How well do first-principles methods describe C14H14Cl2CuN2O2 (P-1)?

Volume. Calculations give 10.19 Å³/atom with r2SCAN+rVV10. Experiment gives 10.87 Å³/atom (297 K, diffraction).